DFT results

We ran GAM on tetragonal Cs₂SnCl₃Br (I4mm) (remark: doubtful: it includes the strain energy of another functional's geometry) and found that its formation energy is -1.58 eV per atom.

When rhombohedral Sr₂TeBr₂ (R-3m) (under uniaxial strain of +0.75% in the [0001] direction) is calculated with HSE06+D3, the calculated smallest direct gap is 4.010 eV, the energy relative to the unstrained cell is 0.016 meV/atom and the uniaxial stress, positive in tension is 0.093 GPa.

When monoclinic Hg₅ZnS₅Te (Cm) (lattice fixed to that of Pb₅ZnS₅Te) is calculated with DFT-HSE06, the calculated band gap is 0.72 eV.

When tetragonal ScRhAu₂ (P4/mmm) (under uniaxial strain of +1.5% in the [110] direction) is calculated with PET-MAD-S 1.6 (machine-learned potential), the energy relative to the unstrained cell is 0.986 meV/atom and the uniaxial stress, positive in tension is 1.262 GPa.

When tetragonal ordered Mg₁.₅Zn₀.₅Au (P4/mmm) is calculated with BLYP, the calculated band gap is 0.00 eV.

We ran DFT (LDA) on In2Ga2STeSe2 (Pm) (remark: doubtful: it includes the strain energy of another functional's geometry) and found that its energy of mixing from In2Ga2SSe3 and In2Ga2STe3 in the Pm structure is 7.726 meV/atom.

We ran SOGGA11 on tetragonal ordered Fe₃Sn₀.₅Si₀.₅ (P4/mmm) and found that its volume is 12.9 Å³ per atom.

When In2SnSb (R3m) is calculated with MACE-MPA-0 (machine-learned potential) (remark: without LO-TO splitting), the highest zone-center phonon frequency is 109 cm⁻¹.

We ran DFT-HSE06 on orthorhombic KNaAu₂S₂ (Amm2) and found that its volume is 27.1 Å³ per atom.

We ran PBEsol+D3(BJ) on CsLiCdF6 (P312) and found that its formation energy is -1.92 eV per atom.

When rhombohedral RbBrF₂ (R-3m) is calculated with DFT-r2SCAN (remark: without LO-TO splitting), the highest zone-center phonon frequency is 456 cm⁻¹.

We ran MS1 on chalcopyrite MgSiP2 (I-42d) and found that its volume is 20.9 Å³ per atom. In experiments on it, the volume is 20.65 Å³/atom (diffraction).

When PuCl3 (P63/m) is calculated with SOGGA, the net magnetic moment is 1.25 μB per atom.

When tetragonal Ga₃BP₄ (P-4m2) is calculated with DFT-PBEsol, the hole mass (harmonic mean over directions) is 0.231 m_e, the shear modulus (Hill average) is 63.12 GPa, the Young's modulus (Hill average) is 156.3 GPa, the elastic constant C11 is 188.8 GPa and the elastic constant C12 is 36.84 GPa.

When monoclinic Fe₆Co₄NiPt (C2/m) is calculated with DFT-PBEsol, the formation energy is 0.01 eV per atom.

We ran DFT-HSE06 on monoclinic ZrWSn₂Se₈ (C2/m) and found that its formation energy is -0.57 eV per atom.